Computed values

At the r2SCAN level, InGaN2 (space group P-4m2) shows an incompressibility of 165 GPa. According to r2SCAN, BiSc₄Sb₃ (space group Pm3̄m, #221) has an incompressibility of 69 GPa. At the r2SCAN level, Zr11Sn2N10 (space group R-3m) shows an incompressibility of 194 GPa. At the r2SCAN level, Co₄Ge₃As (space group Pm, #6) shows an incompressibility of 158 GPa. According to r2SCAN, AlRuFe₂Sc₂ (space group Cmcm, #63) has an incompressibility of 118 GPa. According to r2SCAN+rVV10, CsAuTeS2 (space group C2/m) has an incompressibility of 19 GPa. At the r2SCAN level, Zn₆O₅F₂ (space group I4̄m2, #119) shows an incompressibility of 80 GPa. As measured, LuPO4 (I41/amd) has a bulk modulus of 184 GPa (powder, high-pressure X-ray diffraction). According to r2SCAN, scheelite-type lutetium phosphate has an incompressibility of 183 GPa. According to r2SCAN, Re₅WNb₂N₁₂ (space group Cm, #8) has an incompressibility of 251 GPa. According to r2SCAN+rVV10, Al₃ScTe₆ (space group P3̄1c, #163) has an incompressibility of 14 GPa. At the r2SCAN level, V4SiSb2 (space group I4/mcm) shows an incompressibility of 89 GPa. According to r2SCAN, Co₁₅Zn₈YS₃₂ (space group R3̄m, #166) has an incompressibility of 111 GPa.